Formula, Space group, Case, Functional, Formation energy [eV/atom], experimental value
Ag6GeO4(SO4), I41/amd, -, r2SCAN+rVV10, -0.88, -
BaBi4Ti2Sn2O15, Cmc21, -, r2SCAN, -2.10, -
trigonal ZrHf2C3, No. 164, -, r2SCAN, -1.06, -
monoclinic SrGe5P6Se18, No. 7, -, r2SCAN+rVV10, -0.32, -
SnTaS2, P63/mmc, -, PBEsol, -0.94, -
trigonal BeCuSi3, No. 156, no spin, r2SCAN, 0.02, -
tetragonal Ta3N4, No. 139, -, r2SCAN+rVV10, -1.30, -
tetragonal Os4NbLu3, No. 123, -, r2SCAN+rVV10, -0.30, -
Sc2HfTaCN3, P4mm, -, r2SCAN, -1.76, -
orthorhombic WVKO6, No. 62, -, r2SCAN, -2.44, -
rhombohedral In2Sr4S5, No. 166, -, r2SCAN, -1.89, -
AuAlTe2, I-42d, -, r2SCAN+rVV10, -0.30, -
hexagonal Ga2La, No. 191, -, r2SCAN, -0.82, "formation enthalpy = -207.6 kJ/mol (298 K, direct synthesis calorimetry)"
triclinic Nb10Ta5Ba2O32, No. 1, -, r2SCAN, -2.96, -
rhombohedral GaInTeSe, No. 160, -, r2SCAN+rVV10, -0.53, -
rock salt SnS, No. 225, -, rev-vdW-DF2, -0.50, SnS (Pnma): formation enthalpy = -100 kJ/mol (298 K)
AgNiCoPdO4, P2/m, -, r2SCAN, -0.92, -
monoclinic GeS, No. 11, -, optB86b-vdW, -0.32, "GeS (orthorhombic, Pnma): formation enthalpy = -69 kJ/mol, or -0.358 eV/atom"
monoclinic TiO4Se, No. 14, -, r2SCAN+rVV10, -1.95, -
pyrite-type CuS2, -, -, r2SCAN, -0.18, -
RbCuTeS3, P213, -, r2SCAN+rVV10, -0.51, -
orthorhombic Cd11Ge2Te11, No. 25, -, r2SCAN+rVV10, -0.41, -
Sc4MgRu3, Im-3m, -, r2SCAN, -0.41, -
hexagonal Sn6SiO8, No. 186, -, r2SCAN, -1.68, -